Computed values

Formula, Space group, System, Method, Result, experiment
monoclinic Pb₃S₂Sn₂Te₃, Cm, "In_Sn defect (next to 3 S and 3 Te), 1 out of 6", HSE06 hybrid DFT, calculated largest Eg near the Fermi energy 0.208 eV; calculated E_LUMO − E_HOMO 0.000 eV, -
trigonal ordered Hf₀.₅Zr₀.₅SnSe₄, P3m1, -, DD-r2SCANH, calculated largest Eg near the Fermi energy 1.254 eV; calculated E_LUMO − E_HOMO 1.254 eV, -
monoclinic AuOScSe, P2₁, "Se_Au[0] defect (2-fold site), periodic cell with 32 atoms", DD-RSH-CAM, calculated largest Eg near the Fermi energy 1.155 eV; calculated E_LUMO − E_HOMO 0.575 eV; maximum site-projected spin moment 0.223 μ_B, -
chalcopyrite P₂SiZn, I4̄2d, -, LAK, calculated largest Eg near the Fermi energy 1.927 eV; calculated E_LUMO − E_HOMO 1.927 eV, "band gap = 2.1 eV (chalcopyrite, earlier experiments on single crystals)"
stannite-type Cu₂GeS₄Zn, -, "Ti_Zn defect, 1 out of 5", PBEsol+U, calculated largest Eg near the Fermi energy 0.805 eV; calculated E_LUMO − E_HOMO 0.178 eV, "undoped Cu2GeS4Zn (stannite, I-42m): band gap = 2.25 eV (300 K, direct)"
monoclinic ordered Mg₁.₅Cd₀.₅SnO₃, Pm, "Li_Sn defect (4-fold site), 1 out of 4", HSE06 hybrid DFT, calculated largest Eg near the Fermi energy 1.066 eV; calculated E_LUMO − E_HOMO 0.000 eV, -
triclinic AsBiCoO₅, P1̄, "Mg_Bi defect, 1 out of 4", r2SCAN meta-GGA, calculated largest Eg near the Fermi energy 0.919 eV; calculated E_LUMO − E_HOMO 0.000 eV, -
BaCeN2, P63/mmc, -, PBEsol+SOC, calculated largest Eg near the Fermi energy 0.532 eV; calculated E_LUMO − E_HOMO 0.532 eV, -